First-principles data

When W2Nb intermetallic [No. 63] (+1.2% (100) biaxial strain) is calculated with DFT (PBEsol), the density of states within about 0.2 eV of the Fermi energy is 0.430 states/eV per atom, the elastic strain energy is 7.231 meV/atom and the mean in-plane stress (negative in compression) is 5.925 GPa.
We ran r²SCAN+D3(BJ) on 2H-TaS2 [No. 194] (-3% (0001) biaxial strain) and found that its ε⊥ (normal to the (0001) plane) is 0.667 %.
We ran DFT (PBEsol) on MgPtO3 (magnesium platinum oxide) [No. 63] and found that its average volume per atom is 10.1 Å³ per atom.
We ran DFT (PBEsol) on AgInSn intermetallic [No. 166] and found that its density of states within about 0.2 eV of the Fermi energy is 0.405 states/eV per atom, its c11 is 71.32 GPa, its c12 is 56.32 GPa, its c13 is 51.61 GPa, its c33 is 62.75 GPa and its c44 is 7.66 GPa.
When MgZn2In2Se6 (magnesium zinc indium selenide) [No. 1] (+2% (100) biaxial strain) is calculated with revPBE0, the theoretical electronic band gap is 2.64 eV.
As measured, ZrSe2 (P-3m1) has a band gap of 1.18 eV. We ran HISS on ZrSe2 [R-3m] and found that its theoretical electronic band gap is 1.20 eV.
When RbKSb2S4 [No. 5] (ε_biax = +1.6% in the (001) plane, all other strains zero) is calculated with r²SCAN+SOC, the elastic strain energy is 1.684 meV/atom and the mean in-plane stress (negative in compression) is 0.510 GPa.
We ran DFT (PBEsol) on AuAgBr6 (gold silver bromide) [No. 148] (remark: without LO-TO splitting) and found that its top zone-centre optical mode is 205 cm⁻¹.
Experiment gives unstrained Sn (I41/amd) a band gap of 0 eV (a metal, no gap). When beta-Sn [No. 141] (+2.4% (100) biaxial strain) is calculated with hybrid DFT (HSE06), the theoretical electronic band gap is 0.00 eV.
When BaMgIn3 intermetallic [No. 119] is calculated with hybrid DFT (HSE06) (remark: without LO-TO splitting), the top zone-centre optical mode is 191 cm⁻¹.
When InAl6Sb7 (indium aluminum antimonide) [No. 160] is calculated with DFT (PBEsol), the c13 is 28.42 GPa, the c33 is 99.72 GPa, the c44 is 24.38 GPa, the ν_VRH is 0.275, the empirical-model Hv is 4.170 GPa and the polycrystalline longitudinal elastic wave velocity vl is 4.454 km/s.
We ran MS-PBEl on Ta2NbCN2 [Pm] and found that its average volume per atom is 11.7 Å³ per atom.
We ran EAM (force field) on Pt3Pd intermetallic [No. 139] (ε_biax = +3% in the (001) plane, all other strains zero) and found that its elastic strain energy is 43.70 meV/atom and its mean in-plane stress (negative in compression) is 13.95 GPa.
We ran MS1 on NiAs-type AlAs [P63/mmc] (remark: doubtful) and found that its density of states within about 0.4 eV of the Fermi energy is 0.245 states/eV per atom.
Measurements on BaS2 (C2/c) find a highest zone-centre phonon of 474 cm⁻¹ (nanostructure, Raman). When BaS2 (barium sulfide) [No. 71] is calculated with DFT (PBEsol) (remark: without LO-TO splitting), the top zone-centre optical mode is 469 cm⁻¹.
When Ga3AlAsBi3 [Pmm2] (on the lattice of Ga3AlAsSb3) is calculated with BLYP, the density of states within about 0.2 eV of the Fermi energy is 0.034 states/eV per atom.
When 1T-PdTe2 (-0.75% [0001] uniaxial strain) is calculated with AM05, the density of states within about 0.2 eV of the Fermi energy is 0.495 states/eV per atom, the Fermi velocity averaged over the Fermi surface is 6.749 10⁵ m/s, the elastic strain energy is 0.303 meV/atom and the tension-positive uniaxial stress is -0.493 GPa.
We ran r²SCAN+rVV10 on WTe3Se8 [No. 166] (at a pressure of 2 GPa) and found that its theoretical electronic band gap is 0.00 eV.
We ran HSE12 on SrSb2SnO6 [No. 146] and found that its theoretical electronic band gap is 4.55 eV.
When Pb3Zr2SnO9 (lead zirconium tin oxide) [No. 156] is calculated with DFT (PBEsol), the E_form is -2.18 eV atom⁻¹.
When TaGa2F8 (tantalum gallium fluoride) [No. 12] is calculated with hybrid DFT (HSE06) (remark: doubtful: it includes the strain energy of another functional's geometry), the E_form is -2.64 eV atom⁻¹.
When BaIn2 intermetallic [No. 74] (-1.5% (001) biaxial strain) is calculated with MACE-MPA-0 (machine-learned potential), the average volume per atom is 32.6 Å³ per atom.
We ran PET-MAD-S 1.6 (machine-learned potential) on Pt3Ag2Cu intermetallic [No. 164] (under uniaxial strain of +2% in the [11-20] direction, other dimensions fixed) and found that its elastic strain energy is 5.198 meV/atom and its tension-positive uniaxial stress is 5.271 GPa.
When Ti2WAl3 intermetallic [No. 65] is calculated with DFT (PBEsol), the lowest zone-centre optic mode frequency (negative when imaginary) is 174.1 cm⁻¹.